Computed values

Sc2Co [I4/mcm] by BEEF-vdW -> spin moment of Sc 0.00 μB, spin moment of Co 0.00 μB
monoclinic potassium hexafluoroyttrate by r²SCANh -> formation energy -3.61 eV per atom
L12 LuPt3 [Pm-3m] by revPBE+D3 -> volume 16.2 Å³ per atom [experimental value: volume = 16.33 Å³/atom (diffraction)]
CsCl-type LuPd [Pm-3m] by RPBE -> lattice constant a 3.483 Å [experimental value: a = 3.415 Å (diffraction)]